First-principles data

KAlO2 in Pna21 | HSE06 | V/N 14.6 Å³/atom [experiment: KAlO2 (Pbca): volume = 14.35 Å³/atom (300 K, diffraction)]